Computed values

Task: estimate the r2SCAN+rVV10 result for InAsS$_3$ (Cmc2$_1$).
Answer: mean atomic volume 22 Å3/atom

Task: estimate the r2SCAN+U result for FeScIrO$_6$ (P$\bar{3}$1c).
Answer: mean atomic volume 11 Å3/atom

Task: estimate the r2SCAN+rVV10 result for Sr$_3$Sb$_2$ (P$\bar{3}$m1).
Answer: mean atomic volume 38 Å3/atom

Q: What does r2SCAN give for NaBa2IO6 (Fm-3m)?
A: The mean atomic volume is 15 Å3/atom.

Q: What does r2SCAN give for Na$_3$LiWO$_5$ (P$\bar{1}$)?
A: The mean atomic volume is 11 Å3/atom.

Task: estimate the r2SCAN result for Cs2LiVO4 (Cmc21).
Answer: mean atomic volume 19 Å3/atom
Measurements on Cs2LiVO4 (Cmc21) find a volume of 19.02 Å³/atom (diffraction).

Q: What does r2SCAN give for Lu$_2$Mo$_3$O$_{12}$ (C2/c)?
A: The mean atomic volume is 13 Å3/atom.

Task: estimate the r2SCAN result for FeWN$_2$ (P6$_3$/mmc).
Answer: mean atomic volume 10 Å3/atom